Computed values

GaHBr [Immm, No. 71] was studied in r²SCAN, where its mean atomic volume equals 27.9 Å^3/atom.
the Sc-Al-Rh compound ScAlRh₂ [Fm-3m, No. 225] was studied in SevenNet-l3i5 (machine-learned potential), where its mean atomic volume equals 15.2 Å^3/atom.
Within LDA, Cd₂HgS₂Se [I-4m2, No. 119] is found to have a mean atomic volume of 25.1 Å^3/atom.
the aluminum arsenide AlAs [P4₂/mnm, No. 136] was studied in GFN1-xTB (tight binding), where its mean atomic volume equals 22.9 Å^3/atom. Experimentally, AlAs (F-43m) has a volume of 22.67 Å³/atom (diffraction).
Within GGA-PBEsol, the rubidium calcium cadmium oxide Rb₂CaCd₂O₄ [C2/m, No. 12] is found to have a mean atomic volume of 18.4 Å^3/atom.
Within PET-OMat-S (machine-learned potential), the Hf-Au-Cu compound HfAuCu₄ [F-43m, No. 216] (under 2 GPa) is found to have a mean atomic volume of 13.7 Å^3/atom.
ordered NbW₀.₅Mo₀.₅ [Fm-3m, No. 225] was studied in GGA-PBEsol, where its mean atomic volume equals 16.4 Å^3/atom.
Ba2La2O5 [C2/m] was studied in GGA-PBEsol, where its mean atomic volume equals 19.1 Å^3/atom.
TaNbRu4Ni2 [I4/mmm] was studied in optB86b-vdW, where its mean atomic volume equals 13.8 Å^3/atom.
PbGeSi₄ [Cm, No. 8] was studied in PET-OMat-S (machine-learned potential), where its mean atomic volume equals 23.8 Å^3/atom.
wurtzite ZnSe [P6₃mc, No. 186] was studied in GGA-PBEsol, where its mean atomic volume equals 22.4 Å^3/atom. Experiment gives it a volume of 22.39 Å³/atom (diffraction).
Hf3ZrNb2N6 [P-6m2] was studied in r²SCAN, where its mean atomic volume equals 11.3 Å^3/atom.
Within HSE, the Y-Pt-Cu compound Y₂Pt₂Cu [Immm, No. 71] is found to have a mean atomic volume of 20.2 Å^3/atom.
double perovskite TaAlSr₂O₆ ((110) biaxial strain, ε = +1%) was studied in GGA-PBEsol, where its mean atomic volume equals 11.9 Å^3/atom.
Al₂In₂NP₃ [Amm2, No. 38] was studied in HSE, where its mean atomic volume equals 19.9 Å^3/atom.
zinc-blende ZnS [F-43m, No. 216] ((110) biaxial strain, ε = +1%) was studied in PET-MAD-S 1.6 (machine-learned potential), where its mean atomic volume equals 19.8 Å^3/atom. In experiments on unstrained ZnS (F-43m), the volume is 19.78 Å³/atom (diffraction).
Within HISS, L12 Pd₃Ti is found to have a mean atomic volume of 14.6 Å^3/atom. In experiments on it, the volume is 13.94 Å³/atom (diffraction).
Within PET-OMat-S (machine-learned potential), SnPb₂STe₂ [P3m1, No. 156] ((0001) biaxial strain, ε = +0.8%) is found to have a mean atomic volume of 31.9 Å^3/atom.
Within GGA-PBEsol, Cd₄MgTe₃S₂ [Cm, No. 8] is found to have a mean atomic volume of 29.8 Å^3/atom.
Within rev-vdW-DF2, 1T-ZrS₂ [P-3m1, No. 164] is found to have a mean atomic volume of 22.4 Å^3/atom.
Within HSE12s, the strontium ruthenium aluminum oxide Sr₂RuAlO₆ [Fm-3m, No. 225] ((001) biaxial strain, ε = +1%) (remark: not the ground state) is found to have a mean atomic volume of 11.3 Å^3/atom.
In3YSb2Se6 [Cm] was studied in r²SCAN, where its mean atomic volume equals 29.6 Å^3/atom.
Within HSE, Ca4SiGeO8 [F222] is found to have a mean atomic volume of 13.6 Å^3/atom.
InSBr [Pmn2₁, No. 31] was studied in optB88-vdW, where its mean atomic volume equals 29.7 Å^3/atom.
K3RbCl4F4 [Amm2] was studied in SevenNet-l3i5 (machine-learned potential), where its mean atomic volume equals 24.3 Å^3/atom.
Within PET-OMat-S (machine-learned potential), InScCu₂S₃Te [P1, No. 1] is found to have a mean atomic volume of 23.1 Å^3/atom.
Within r²SCAN, monoclinic Bi₂O₃ ((001) biaxial strain, ε = +1.6%) is found to have a mean atomic volume of 17.1 Å^3/atom. Measurements on unstrained Bi2O3 (P21/c) find a volume of 16.47 Å³/atom (diffraction).
Within GGA-PBEsol, the scandium indium gallium sulfide Sc₆InGa₂S₃ [C2/m, No. 12] is found to have a mean atomic volume of 19.1 Å^3/atom.
Within r2SCAN+rVV10+SOC, CdI2-type SnSe₂ (under 2 GPa) is found to have a mean atomic volume of 24.8 Å^3/atom. Measurements on SnSe2 (P-3m1) at ambient pressure find a volume of 25.64 Å³/atom (diffraction).
the W-Ir-Ga compound WIr₂Ga [P4/mmm, No. 123] was studied in r²SCAN, where its mean atomic volume equals 14.3 Å^3/atom.
Within AM05, MgHN [Ama2] is found to have a mean atomic volume of 9.6 Å^3/atom. Measurements on MgHN (P6/m) find a volume of 11.87 Å³/atom (300 K, diffraction).
MgHf3N4 [Pm-3m] was studied in vdW-DF3-opt1, where its mean atomic volume equals 11.2 Å^3/atom.